Comparing methods with experiment: bulk modulus

CdI2-type VCl2. Calculations give 25 GPa with r2SCAN+rVV10. Measurements give 22.5 GPa.

corundum-type V2O3 (R-3c). Calculations give 228 GPa with PBE0, 258 GPa with LDA and 226.8 GPa with HSE06. In the lab it is 175 GPa (karelianite, corundum type, 300 K).

beta-PbO (Pbcm). Calculations give 29 GPa with r2SCAN+rVV10, 28.25 GPa with r2SCAN+D3(BJ) and 20 GPa with r2SCAN. Measurements give 22.7 GPa (massicot, single crystal, isothermal, single-crystal XRD compression) and 23 GPa (massicot (β-PbO), 298 K, isothermal).

cubic Tm2O3. Calculations give 166 GPa with r2SCAN. In the lab it is 130 GPa (293 K) and 149 GPa (cubic C-type, powder, high-pressure XRD).

Ba2N (R-3m). Calculations give 21 GPa with r2SCAN+rVV10. Experiment gives 21 GPa (synchrotron powder XRD in a diamond-anvil cell at room temperature).

EuFe2As2 (I4/mmm). Calculations give 61.9 GPa with r2SCAN. In the lab it is 39.3 GPa (tetragonal, powder, 300 K, high-pressure XRD).

CaAl4O7 (C2/c). Calculations give 123 GPa with r2SCAN and 125 GPa with r2SCAN+rVV10. Experiment gives 123 GPa (single crystal, high-pressure synchrotron single-crystal X-ray diffraction).

NiAs-type AlAs (P63/mmc). Calculations give 93.06 GPa with r2SCAN, 90.25 GPa with PBEsol and 82.99 GPa with PBE. Measurements give 73 GPa (NiAs type, high-pressure phase, extrapolated to zero pressure, EDXD).